Calculated properties

Q: What does HSEsol give for CHfN<sub>3</sub>Zr<sub>3</sub> (space group Pm-3m, no. 221)?
A: The theoretical bandgap is 0.00 eV.

Q: What does PBEsol give for Hf<sub>2</sub>SSe<sub>5</sub>V (space group P3m1, no. 156) (lattice fixed to that of Hf<sub>2</sub>SnSSe<sub>5</sub>)?
A: The magnetization M is 0.12 μB per atom.

Q: What does SCAN+rVV10 give for As<sub>2</sub>NiTi<sub>6</sub> (space group P-62m, no. 189)?
A: The electronic density of states near the Fermi level (within about 0.2 eV) is 0.741 states/eV per atom.

Q: What does PBEsol give for V4NiPd (space group Cmmm) (+3% biaxial strain in the (001) plane, other dimensions held)?
A: The theoretical bandgap is 0.00 eV.

Task: estimate the PET-OMat-S (machine-learned potential) result for ordered Cd<sub>0.25</sub>Hg<sub>0.5</sub>Zn<sub>0.25</sub>S (space group R3m, no. 160).
Answer: wavenumber of the lowest-lying optical phonon at the Brillouin zone centre (negative if imaginary) 23.29 1/cm, average κ<sub>L</sub> at 300 K 1.553 W/m·K, lattice thermal conductivity perpendicular to the c axis at 300 K 1.809 W/m·K, c-axis phonon thermal conductivity κ<sub>ph</sub> at T = 300 K 1.040 W/m·K and lattice thermal conductivity (κ<sub>xx</sub> + κ<sub>yy</sub> + κ<sub>zz</sub>)/3 at 300 K with one isotope per element 1.565 W/m·K

Task: estimate the WC result for Hf<sub>3</sub>Sn (space group Pm-3n, no. 223).
Answer: electronic density of states near the Fermi level (within about 0.2 eV) 1.245 states/eV per atom

Task: estimate the HSE06 result for Ru<sub>2</sub>TaZr (space group P4/mmm, no. 123) (remark: doubtful).
Answer: mean carrier speed at the Fermi energy 7.379 10⁵ m/s

Q: What does GFN1-xTB (tight binding) give for Nb (space group Fddd, no. 70) ((010) in-plane biaxial strain of -0.75%) (remark: doubtful: it relaxed to a cell whose proportions differ from the given one's by over 8%)?
A: The cell volume per atom is 19.7 Å3/atom.
Experimentally, unstrained Nb (Im-3m) has a volume of 18.07 Å³/atom (diffraction).

Task: estimate the HSE06 result for TeO3 (space group R-3c).
Answer: cell volume per atom 11.5 Å3/atom
Experimentally, TeO3 (R-3c) has a volume of 11.27 Å³/atom (diffraction).

Q: What does r²SCAN give for NbNi2Mg (space group P4/mmm) (on the lattice of NbNi2In)?
A: The product of resistivity and electron mean free path in the ab plane is 13.07 10⁻¹⁶ Ω m² and the (ρλ)_c is 14.88 10⁻¹⁶ Ω m².

Task: estimate the PBEsol+SOC result for CN<sub>4</sub>Ti<sub>2</sub>V<sub>3</sub> (space group P-6m2, no. 187).
Answer: magnetization M 0.09 μB per atom

Task: estimate the rVV10 result for AsSnTe<sub>2</sub>Ti<sub>2</sub> (space group P-4m2, no. 115).
Answer: wavenumber of the lowest-lying optical phonon at the Brillouin zone centre (negative if imaginary) 67.74 1/cm